Computed values

## K12Ti11RuS30 (space group P1)
r2SCANh results
V/N: 24.1 Å³/atom

## Ir3Si2 (space group P-3m1), (10-11) surface
DFT (r2SCAN) results
surface energy per unit area: 2.15 J m-2

## Li2CdGeO4 (space group I-42m)
HSEsol results
calculated bandgap: 3.95 eV

## SiSe (space group P2_1/c)
HSE06+D3 results
calculated E_g^dir: 1.18 eV
calculated band gap in the presence of spin-orbit coupling: 1.17 eV
D_calc: 3.82 g/cm3
E_compound − E_competing phases: 44 meV/atom

## Y3IrGe2 (space group Cmcm)
DFT (r2SCAN) results
D_calc: 7.45 g/cm3
E_compound − E_competing phases: 61 meV/atom
cohesive energy of the solid: 5.48 eV atom⁻¹
total density of states (TDOS) at E_F: 0.69 per eV per atom

## CuMnS2 (space group I-42d)
DFT (r2SCAN) results
magnetic moment per atom: 1.00 Bohr magnetons per atom

## Ba2Ta7O8S2 (space group I4/mmm)
DFT (r2SCAN) results
shear modulus: 89 GPa
Young's modulus of elasticity: 220 GPa

## Sr3Fe2TiO8 (space group P4/mmm), (103) surface
r2SCAN+U results
surface energy per unit area: 1.07 J m-2

## Be2SiS2Br4 (space group Fdd2), (001) surface
DFT (r2SCAN) results
surface energy per unit area: 0.03 J m-2

## PaB2C (space group I4_1/amd)
DFT (r2SCAN) results
V/N: 11.4 Å³/atom

## Ta4FeSi (space group P4/mcc), (001) surface
DFT (r2SCAN) results
surface energy per unit area: 2.78 J m-2

## Sr3Ni2O6 (space group R-3c)
DFT (r2SCAN) results
remark: the magnetic order is undecided
site magnetic moment (max.): 1.63 μ_B
saturation magnetization: 0.17 T
min(E_non-FM) − E_FM: -1 meV per magnetic atom

## La2SiON2Cl2 (space group I-4)
DFT (r2SCAN) results
D_calc: 4.67 g/cm3
E_compound − E_competing phases: 44 meV/atom
cohesive energy of the solid: 5.91 eV atom⁻¹

## Al2GeTe2 (space group P2_1/m), neutral tellurium vacancy defect
r2SCAN+rVV10 results
M_tot(with vacancy) − M_tot(pristine): 0.00 μ_B

## Gd2MgGeO6 (space group P2_1/c)
DFT (r2SCAN) results
shear modulus: 96 GPa
Young's modulus of elasticity: 244 GPa

## LaInPo (space group P4/nmm)
DFT-PBEsol results
V/N: 31.6 Å³/atom

## GaF3 (space group R-3c)
optB86b-vdW results
D_calc: 4.56 g/cm3
E_compound − E_competing phases: -892 meV/atom
lab value: density 4.47 g/cm³ (298 K)

## Hf2GeSi3 (space group Amm2), (102) surface, slab: large
DFT (r2SCAN) results
E_ad of H using r²SCAN: -0.50 eV

## KNd12Co12Si12 (space group Cmmm)
r2SCAN+rVV10 results
D_calc: 5.93 g/cm3
E_compound − E_competing phases: 40 meV/atom
total density of states (TDOS) at E_F: 0.24 per eV per atom

## YbGaAlSe2S2 (space group P4)
DD-RSH-CAM with spin-orbit coupling results
calculated DD-RSH-CAM minimum direct gap minus fundamental gap: 0.08 eV

## Sc2Te3 (space group P2/m)
r2SCAN+rVV10 results
V/N: 29.8 Å³/atom
lab value: Sc2Te3 (Fddd): volume 29.41 Å³/atom (298 K, diffraction)

## LiZn6RuMo16O56 (space group P1)
DFT (r2SCAN) results
remark: the magnetic order is undecided
site magnetic moment (max.): 1.66 μ_B
saturation magnetization: 0.02 T
min(E_non-FM) − E_FM: 0.0 meV per magnetic atom

## CuSc5S8 (space group F-43m), (210) surface
DFT (r2SCAN) results
surface energy per unit area: 0.67 J m-2

## FeNbO4 (space group Cc), (010) surface
DFT (r2SCAN) results
surface energy per unit area: 0.63 J m-2